| Compound | Symmetry | Method | Result | observed |
|---|---|---|---|---|
| rocksalt silver(I) bromide | - | PBE0 | C33 55.1 GPa; C44 8.2 GPa; C66 8.2 GPa | C44 7.2 GPa (300 K) |
| spinel zinc thiochromite | No. 227 | DFT (PBEsol) | ω_max(Γ) with LO-TO splitting 389 cm-1 | - |
| Al3 Pd2 Sm1 | No. 191 | vdW-DF2 | ΔE_f -0.81 eV per atom | - |
| dolomite calcium magnesium carbonate | No. 148 | MS2 | V/N 10.7 A^3/atom | volume 10.65 Å³/atom (diffraction) |